Computed values

Formula	Symmetry	Case	observed	Theory	Result
Tl2PbHfS4	C2/c	point defect Hf_{i} (q = 0), supercell size: 32 atoms, reference: pure elements	-	DFT-PBEsol	ΔEf 1.64 eV
SrYSb	I4/mmm	-	-	DFT-PBEsol	elastic constant C33 81.63 GPa; elastic constant C44 22.01 GPa; Poisson's ratio (Hill) 0.256
trigonal BaSi2	-	-	volume 25.20 Å³/atom (diffraction)	DFT-PBEsol	mean atomic volume 24.6 A^3/atom
Zr5Ru	C2/m	-	-	TM	electronic density of states near the Fermi level (within about 0.2 eV) 1.219 states/eV per atom